DFT results

## CaZn2 (P6/mmm), -2% biaxial strain in the (0001) plane
MACE-MPA-0 (machine-learned potential) results
volume: 22 A^3/atom

## CoPtCu2Al8 (C222)
DFT (PBE) results
volume: 15 A^3/atom

## HfZrO4 (P21/m), +3.38% shear strain between [001] and [010]
MACE-MPA-0+D3(BJ) (machine-learned potential) results
strain energy E_s: 2.532 meV per atom
shear stress τ: 2.083 GPa

## PbZnTe2 (P3m1)
r2SCAN meta-GGA results
remark: doubtful: it includes the strain energy of another functional's geometry
heat of formation: -0.4 eV per atom

## Ti2MoAlC2 (P6_3mc), under 2.5 GPa
RPBE results
volume: 13 A^3/atom

## tetragonal SrSnO3 (I4/mcm), under 2.5 GPa
WC results
calculated VBM–CBM gap: 1.8 eV
observed: SrSnO3 (Pnma) at ambient pressure: band gap 3.9 eV (powder, 295 K, UV-Vis-NIR reflectance)

## HfTi3N4 (P4/mmm)
rSCAN results
mean density of states in a window of roughly ±0.2 eV centred on E_F: 0.393 states/eV per atom

## GaSbN2 (P3m1), at 0.5 GPa
PET-OMat-S (machine-learned potential) results
lowest q = 0 optical phonon frequency ν_opt (minus sign if imaginary): 60.81 cm-1

## zinc-blende AlAs (F-43m), +1.5% strain along [111], no Poisson relaxation
RPBE results
hole effective mass m_h* harmonically averaged over directions: 0.236 mₑ

## BiPN2F2, nanosheet
DFT (PBEsol) results
remark: doubtful
a-axis length: 5.021 Å
cell length b: 5.982 Å

## LaTiNO2 (Pmma)
mBJ results
hole effective mass m_h* harmonically averaged over directions: 0.641 mₑ

## TiMoSeTe3 (P3m1), -4.5% strain along [11-20], no Poisson relaxation
vdW-DF-cx results
remark: doubtful
mean density of states in a window of roughly ±0.2 eV centred on E_F: 0.352 states/eV per atom

## TlBiO3 (Pbcm)
r2SCAN meta-GGA results
CBM effective mass: 0.44 mₑ

## SnGeO2 (P4/nmm), +1.5% biaxial strain in the (001) plane
rev-vdW-DF2 results
strain energy E_s: 3.850 meV per atom
direction-averaged in-plane stress σ_ip (positive for tension): 2.702 GPa

## MgHgF4 (Cmmm), +0.8% biaxial strain in the (100) plane
CHGNet 0.3.0 (machine-learned potential) results
strain energy E_s: 0.915 meV per atom
direction-averaged in-plane stress σ_ip (positive for tension): 1.211 GPa

## SnTi2SiO8 (Cmm2)
DFT (PBE) results
remark: doubtful: it includes the strain energy of another functional's geometry
heat of formation: -2.4 eV per atom

## alpha-Li3N, ε_biax = +1% in the (0001) plane, all other strains zero
AM05 results
hole effective mass m_h* harmonically averaged over directions: 1.367 mₑ
strain energy E_s: 1.067 meV per atom
direction-averaged in-plane stress σ_ip (positive for tension): 1.450 GPa

## Au2HgPb (P-6m2), under 0.5 GPa
DFT (PBE) results
volume: 24 A^3/atom

## AsNbS4 (P-6m2)
r2SCAN+rVV10 results
mean density of states in a window of roughly ±0.2 eV centred on E_F: 0.635 states/eV per atom

## Ta2Nb2ZrMoN6 (P-6)
DFT-LDA results
mean density of states in a window of roughly ±0.4 eV centred on E_F: 0.136 states/eV per atom

## K2Te (Fm-3m), +6.75% shear deformation between [001] and [110]
DFT-LDA results
remark: doubtful
hole effective mass m_h* harmonically averaged over directions: 2.064 mₑ

## PNbS5 (Pm)
PW91 results
remark: doubtful: the gap is so narrow that the bands may be crossed or inverted
calculated VBM–CBM gap: 0.1 eV

## Hg2SeS (P-4m2), -2.4% biaxial strain parallel to (100)
DFT (PBE) results
lowest q = 0 optical phonon frequency ν_opt (minus sign if imaginary): 16.29 cm-1

## CsPbF3 (Pm-3m), in the CsCaF3 lattice
r2SCAN+D3(BJ) results
CBM effective mass: 0.33 mₑ

## BaSrHf2O6 (P4/mmm)
DFT-LDA results
calculated VBM–CBM gap: 3.5 eV

## CuAuSn8 (C222)
PET-OMat-S (machine-learned potential) results
bulk modulus B_0: 47 GPa

## MgCdSe2 (P3m1), in the MgCdS2 lattice
r2SCAN0 results
calculated min. direct gap: 3.826 eV

## C36 NbCo2 (P63/mmc), +1.6% uniaxial strain along [1-100]
DFT (PBEsol) results
calculated VBM–CBM gap: 0.0 eV
observed: unstrained NbCo2 (MgCu2 type, Fd-3m): band gap 0 eV (a metal, no gap)

## Li8SiGeO8 (Amm2)
GLLB-SC results
CBM effective mass: 0.72 mₑ

## E-phase TiNiSi, -2% biaxial strain parallel to (001)
DFT (PBE) results
volume: 13 A^3/atom
observed: unstrained TiNiSi (Pnma): volume 13.19 Å³/atom (diffraction)

## W2MoS4Se2, nanosheet, +3% in-plane biaxial strain
r2SCAN meta-GGA results
calculated VBM–CBM gap: 1.3 eV

## Hf2SSe3 (P3m1)
PET-OMat-S+D3(BJ) (machine-learned potential) results
heat of formation: -1.4 eV per atom